Simulation summary

Compound; Symmetry; Functional; Remark; Result; expt.
LaNi4RhH6; P3m1; r²SCAN; -; "theoretical density 7.38 g/cm3; decomposition energy (negative if stable) 126 meV per atom; E_coh per atom 3.73 eV/atom; density of states at the Fermi level 0.35 per eV per atom"; -
monoclinic CrFe₂Na₃O₆; C2/m; r²SCAN+U; -; V/N 10.5 Å^3/atom; -
tetragonal cupric oxide (CuO); P4₂/mmc; a test of r²SCAN's magnetic order (no splitting calculated); -; HSE06-calculated average altermagnetic (AM) splitting of opposite-spin bands 0.000 eV; -
tetragonal cobalt trifluoride (CoF₃); I4/mcm; r²SCAN+U; -; magnetic energy difference ΔE = E_other − EFM (lowest-energy other order) -212 meV per magnetic atom; -
β-cesium chromium triiodide; Pbcn; GGA-PBE; -; V/N 42.2 Å^3/atom; -
tetragonal W₂La₃N₇; I4/mmm; GGA-PBE; -; V/N 13.9 Å^3/atom; -
orthorhombic BeBa₂O₃; Cmcm; r²SCAN; -; "theoretical density 5.75 g/cm3; E_coh per atom 5.52 eV/atom"; -
hexagonal SrLiP; P6₃/mmc; HSE; -; "theoretical Eg^dir 2.16 eV; theoretical density 3.15 g/cm3; decomposition energy (negative if stable) -65 meV per atom"; -
Rb2Na3(N3)5; P-1; r²SCAN; -; net magnetization 0.00 μB per atom; -
Ba2Mg2TiN4; P42/mcm; r²SCAN+rVV10; -; enthalpy of formation -1.04 eV/atom; -
tetragonal V₂LaBaO₆; P4/mmm; r²SCAN; -; net magnetization 0.00 μB per atom; -
orthorhombic molybdenum diphosphide (MoP₂); Cmc2₁; r²SCAN; -; V/N 14.8 Å^3/atom; -
tetragonal CuBaF₄; I4/mcm; r²SCAN+rVV10; -; enthalpy of formation -3.04 eV/atom; -
rhombohedral Al₃NiZn₂O₈; R3m; r²SCAN+U; -; net magnetization 0.21 μB per atom; -
monoclinic VMn₅O₈; Cm; r²SCAN+U; the magnetic order is undecided; "largest local moment 4.02 μB; spontaneous magnetization 0.00 T; absolute spin polarisation at the Fermi level 0.0 %; magnetic energy difference ΔE = E_other − EFM (lowest-energy other order) -12.1 meV per magnetic atom"; -
TaNbC2; P63/mmc; r²SCAN; -; V/N 11.2 Å^3/atom; -
tetragonal potassium tetrafluoroaurate (KAuF₄); I4/mcm; GGA-PBE; -; "theoretical density 4.64 g/cm3; decomposition energy (negative if stable) -117 meV per atom; E_coh per atom 3.23 eV/atom"; density = 5.07 g/cm³ (KBrF4 type, powder, X-ray density)
orthorhombic perovskite CoNaF₃; -; GGA-PBE; -; V/N 12.2 Å^3/atom; volume = 11.83 Å³/atom (293 K, diffraction)
tetragonal MnB₂O₄; I4̄; r²SCAN+U, at 300 K with vibrations; -; r2SCAN+U volume at 300 K including vibrational effects 8.85 Å^3/atom; -
cubic AuAgZr₆; Pm3̄; r²SCAN; -; "theoretical density 8.37 g/cm3; decomposition energy (negative if stable) 34 meV per atom; E_coh per atom 5.24 eV/atom; density of states at the Fermi level 1.13 per eV per atom"; -
orthorhombic Pd₂MnNaO₆; Cmcm; r²SCAN+U; the magnetic order is undecided; net magnetization 0.00 μB per atom; -
hexagonal InZnBa; P6₃/mmc; r²SCAN; -; "theoretical density 5.46 g/cm3; decomposition energy (negative if stable) 68 meV per atom; E_coh per atom 2.37 eV/atom; density of states at the Fermi level 0.56 per eV per atom"; -
tetragonal Ni₁₂Si₅; I4/m; r²SCAN; -; discrepancy between the Ni d states below the Fermi level and those of Pd 0.33 eV; -
Mo4CrGeB2; I4/mcm; r²SCAN; -; "shear modulus 136 GPa; elastic modulus (E) 348 GPa"; -